First-principles data

Task: estimate the vdW-DF3-opt2 result for ZrSeTe in I212121 (+0.5% uniaxial strain along [010]).
Answer: calculated E_gap 1.08 eV

Task: estimate the HSE06 result for Al₄CaBaSe₄Te₄ in C222, No. 21 (uniaxial strain ε = +0.75% along [010]).
Answer: calculated minimum direct band gap 3.308 eV

As measured, unstrained C6Cl4O2 (P21/c) has a volume of 17.01 Å³/atom (100 K, diffraction).
Q: What does rVV10 give for chloranil (C₆Cl₄O₂) (+1.5% (001) biaxial strain)?
A: The volume per atom is 16.5 Å^3/atom.

Measurements on Bi2Te1.5S1.5 (alloy, R-3m) find a band gap of 0.2 eV (ARPES at 10-80 K).
Task: estimate the HSE06+D3(BJ) result for Bi4Te3S3 in Cm.
Answer: calculated minimum direct band gap 1.349 eV

Q: What does SevenNet-0 (machine-learned potential) give for MoMgN₂ in R3̄m, No. 166?
A: The heat of formation is -0.79 eV per atom.

Task: estimate the HISS result for PtLa in P6₃/mmc, No. 194.
Answer: Debye temperature from elastic wave velocities 165.5 K

Q: What does optPBE-vdW give for Cu₄PtNi₃ in P2/m, No. 10 (remark: doubtful: it includes the strain energy of another functional's geometry)?
A: The heat of formation is -0.01 eV per atom.

Task: estimate the HSE12+SOC result for Al₄Au₃La₂Ge in P4̄m2, No. 115 (-3% uniaxial deformation along [100], cell otherwise fixed).
Answer: D(E) averaged from about 0.2 eV below to about 0.2 eV above E_F 0.282 states/eV per atom

Q: What does r2SCAN+D3(BJ) give for Bi₃S₄ in R3̄m, No. 166 (+0.8% (0001) biaxial strain)?
A: The calculated E_gap is 0.00 eV.

Task: estimate the revTPSS result for HfAc₂N₂Se₂ in I4/mmm, No. 139 (remark: doubtful).
Answer: electron effective mass m* 0.28 m₀

Task: estimate the HSE06 result for MgZn₇Se₇Te in P3m1, No. 156.
Answer: volume per atom 24.2 Å^3/atom

Q: What does OFR2 give for Bi2FeScO6 in P4/mmm (on the lattice of Bi2FeAlO6)?
A: The D(E) averaged from about 0.2 eV below to about 0.2 eV above E_F is 0.309 states/eV per atom, the spin polarisation near the Fermi level is -92.17 % and the maximum site-projected spin moment is 0.919 μB.

Task: estimate the PBEsol result for Fe2Ni in P-3m1 (-1% biaxial strain in the (11-20) plane) (remark: doubtful).
Answer: spin polarisation near the Fermi level -40.45 %

Task: estimate the mBEEF result for potassium lead tribromide in R3̄c, No. 167.
Answer: volume per atom 38.6 Å^3/atom

Q: What does PBEsol+U give for Ti₄SrBa₅O₁₄ in Amm2, No. 38 (at p = 3 GPa)?
A: The electron effective mass m* is 0.66 m₀.

Q: What does BEEF-vdW give for Ta3NbRu3Co in Amm2?
A: The calculated E_gap is 0.00 eV.

Task: estimate the MACE-MPA-0+D3(BJ) (machine-learned potential) result for CdCaPH in R3̄m, No. 166.
Answer: heat of formation -0.65 eV per atom

Task: estimate the WC result for rock-salt mercuric oxide (remark: doubtful: it includes the strain energy of another functional's geometry).
Answer: total-energy difference E − E_Pnma 140.1 meV/atom

Q: What does HISS give for AgAuHf in I4mm, No. 107?
A: The D(E) averaged from about 0.2 eV below to about 0.2 eV above E_F is 0.348 states/eV per atom and the mean Fermi velocity ⟨v_F⟩ is 2.284 10⁵ m/s.

Task: estimate the PBEsol result for InMgCu₂Ag₂Sc₂ in P4̄m2, No. 115.
Answer: heat of formation -0.28 eV per atom

Task: estimate the WC result for AlCoFe₆ in P4/mmm, No. 123.
Answer: D(E) averaged from about 0.2 eV below to about 0.2 eV above E_F 0.807 states/eV per atom, spin polarisation near the Fermi level -16.79 % and maximum site-projected spin moment 2.279 μB

Q: What does PET-OMAD-S (machine-learned potential) give for Ag₇Pt₃ in C2/m, No. 12 (+1.5% biaxial strain parallel to (001), zero out-of-plane strain)?
A: The strain-induced change in total energy is 6.786 meV/atom and the average in-plane normal stress (+ tensile, − compressive) is 4.329 GPa.

Q: What does HISS give for CF₃I in Cmce, No. 64?
A: The electron effective mass m* is 6.90 m₀.

Q: What does MACE-MPA-0 (machine-learned potential) give for CsErSe2 in R-3m?
A: The incompressibility is 35 GPa.

Q: What does PBEsol+SOC give for yttrium monoselenide in Fm3̄m, No. 225 (lattice fixed to that of YPo)?
A: The calculated E_gap is 0.00 eV.

Task: estimate the EAM (force field) result for Pt₇W in I4/mmm, No. 139.
Answer: G_VRH 47.23 GPa, E_Hill 133.0 GPa, C11 281.8 GPa, C12 217.8 GPa, C13 223.0 GPa and C33 283.9 GPa

Task: estimate the PET-OMat-S (machine-learned potential) result for CuV2Se4 in C2/m (remark: without LO-TO splitting).
Answer: top zone-centre optical mode 312 cm⁻¹

Q: What does LMBJ give for CdZnCaTeO₆ in R3, No. 146?
A: The calculated E_gap is 4.17 eV.

Q: What does PBEsol give for magnesium silicon nitride in Cm, No. 8 (lattice fixed to that of MgGeN₂)?
A: The electron effective mass m* is 0.28 m₀.

Q: What does PBEsol give for SnCdAg₂Se₂Te₂ in Ama2, No. 40?
A: The heat of formation is -0.15 eV per atom.

Q: What does r2SCAN+SOC give for Cu₃SrBa₂As₃ in R32, No. 155 (R32 configuration, 58% heteroatomic pairs)?
A: The volume per atom is 24.2 Å^3/atom.

Task: estimate the MACE-MPA-0 (machine-learned potential) result for CuThPO in P4/nmm, No. 129 (+1% (110) biaxial strain).
Answer: strain-induced change in total energy 1.919 meV/atom and average in-plane normal stress (+ tensile, − compressive) 1.958 GPa